First-principles data

optB86b-vdW gives Sc4NiCu3 in P4/mmm a density of states N(E) averaged over approximately E_F ± 0.2 eV of 0.759 states/eV per atom.
r2SCAN gives BaLaCuO4 in No. 107 a mean atomic volume of 14.0 Å³/atom.
r2SCAN predicts that Sc4SiO8 in No. 12 has an E_f of -3.49 eV atom⁻¹.
HSE06 predicts that HfCu3S4 in No. 215 (in the HfAg3S4 lattice) (remark: without LO-TO splitting) has a highest Γ-point phonon frequency of 396 cm-1.
HSE12s predicts that CaSrSi in No. 216 has a lowest ω_opt(Γ) (< 0 if imaginary) of 159.2 cm-1.
HSE06 gives Ti3W3Au2 in No. 155 a density of states N(E) averaged over approximately E_F ± 0.2 eV of 0.640 states/eV per atom.
r2SCAN+D3(BJ)-ATM gives BeZn4S3Se2 in No. 160 a direction-averaged optical dielectric constant of 5.684, an isotropically averaged refractive index n(λ → ∞) of 2.384 and a birefringence (n_e − n_o) of 0.015.
PBEsol predicts that ordered Ta0.5Nb0.5As2 in No. 8 (uniaxially strained by +1.5% along [001]) has a mean atomic volume of 17.8 Å³/atom.
PET-OMAD-S (machine-learned potential) predicts that LaRhGa3 in No. 107 has a bulk modulus B of 87 GPa.
PET-OMat-S (machine-learned potential) gives wurtzite InSb (uniaxially strained by +0.75% along [0001]) a lowest ω_opt(Γ) (< 0 if imaginary) of 30.99 cm-1.
MS2 gives BaAuMg2Si in No. 107 (in the BaAuIn2Si lattice) a density of states N(E) averaged over approximately E_F ± 0.2 eV of 0.397 states/eV per atom.
LDA gives Ta2NbWRu2 in No. 65 (remark: doubtful: it includes the strain energy of another functional's geometry) an E_f of -0.24 eV atom⁻¹.
PET-OMat-S (machine-learned potential) predicts that YSH in No. 194 has a mean atomic volume of 15.2 Å³/atom.
HSE06 predicts that Zn2Be3Te5 in No. 119 has a calculated band gap of 2.68 eV.
r2SCAN gives Cs2Mg2Au2Se3S in Cm a direction-averaged optical dielectric constant of 4.572 and an isotropically averaged refractive index n(λ → ∞) of 2.138.
r2SCAN predicts that Fr2KYI6 in Fm-3m has an E_f of -1.86 eV atom⁻¹.
r2SCAN gives HfTiSi2C4 in No. 156 a mean atomic volume of 12.4 Å³/atom.
r2SCAN gives CdInBiSe in No. 160 an E_f of -0.36 eV atom⁻¹.
r2SCAN gives Nb2AlC in No. 166 a density of 6.298 g/cm^3, a ⟨d_NN⟩ of 2.361 Å, a cell parameter a of 3.116 Å, a unit-cell parameter c of 21.15 Å and an avg. NN distance at the Nb site (3 neighbors) of 2.174 Å. Experiment gives Nb2AlC (P63/mmc) a density of 6.34 g/cm³ (polycrystal).
PET-MAD-S 1.6 (machine-learned potential) predicts that AgHg2BSe2S2 in No. 31 has a mean atomic volume of 22.4 Å³/atom.
HISS gives Cd2Ge2As3P in No. 5 an orientationally averaged effective hole mass (harmonic average) of 0.151 m_0 and a mixing energy relative to CdGeP2 and CdGeAs2 in the I-42d structure of 3.118 meV/atom.
PET-OMat-S (machine-learned potential) predicts that Pd3RhCo6 in No. 38 has an E_f of 0.05 eV atom⁻¹.
PBEsol gives RuNiIr in I4mm (on the lattice of RuNiCu) a resistivity ρ at 300 K of 8.1 micro-ohm cm.
MACE-MPA-0 (machine-learned potential) gives Ba2In2O5 in Ima2 (+1% biaxial strain in the (001) plane) a mean atomic volume of 18.0 Å³/atom. Measurements on unstrained Ba2In2O5 (Ima2) find a volume of 16.97 Å³/atom (diffraction).